Simulation summary

RPBE predicts that KYbSiS4 (P21) has a spin moment of ytterbium of 0.54 μB. r2SCAN+rVV10 predicts that GdFeO3 (Pnma) (remark: in its own antiferromagnetic order) has a magnetic moment of 0.0 Bohr magnetons per atom. In experiments on GdFeO3 (Pnma), the saturation moment per atom is 0.0098 μB (orthoferrite, in a saturating field, weak ferromagnetic moment of canted antiferromagnet). revTPSS predicts that SrB4O7 (Pmn21) has a volume of 8 A^3/atom. In the lab, it shows a volume of 8.42 Å³/atom (diffraction). HSE06+D3 predicts that layered LiVO2 (R-3m) has a computed bandgap energy of 2.3 eV. hybrid DFT (HSE06) predicts that NaCl-type GdN (on the r2SCAN structure) has a computed bandgap energy of 0.0 eV. Experimentally, GdN (Fm-3m) has a band gap of 0.95 eV (film, 95 nm, optical absorption). HSEsol predicts that fluorite-type SrCl2 has a computed bandgap energy of 6.6 eV. In experiments on it, the band gap is 7.5 eV (Cl K and L2). DFT (r2SCAN) gives full-Heusler Mn2VAl a spin moment of manganese of 3.31 μB. In experiments on Mn2VAl (Fm-3m), the ordered moment is 1.5 μB (L21, for Mn, 298 K, neutron powder diffraction). revPBE+D3 gives monazite EuPO4 a polycrystalline shear modulus G of 51.8 GPa, an isotropic Young's modulus of 132 GPa, an isotropic Poisson's ratio of 0.277, a C11 of 211 GPa, a C12 of 51.6 GPa and a C13 of 58.9 GPa. Experiment gives EuPO4 (P21/c) a shear modulus of 62 GPa (polycrystal) and a Young's modulus of 162 GPa (polycrystal). evGW0 predicts that chalcopyrite ZnSnAs2 (on the r2SCAN+rVV10 structure) has a computed smallest valence-to-conduction band separation at the same k-point of 0.74 eV. As measured, ZnSnAs2 (I-42d) has a band gap of 0.7 eV (polycrystal, thermal gap from Arrhenius slope of high-temperature conductivity). B3LYP predicts that CsGdCdSe3 (Cmcm) (remark: in its own antiferromagnetic order) has a magnetic moment of 0.0 Bohr magnetons per atom. r2SCAN+rVV10 with independent particles and HSE06's gap predicts that zinc-blende GaSb (F-43m) (on the r2SCAN+rVV10 structure) (remark: at long wavelengths) has an optical refractive index of 3.70 and a refractive index anisotropy (Δn) of 0.000. Measurements on it find a refractive index of 3.8 (at 10600 nm, 298 K). DFT (PBEsol) predicts that chalcopyrite MgSiP2 (I-42d) has a formation energy from the elements of -0.4 eV per atom.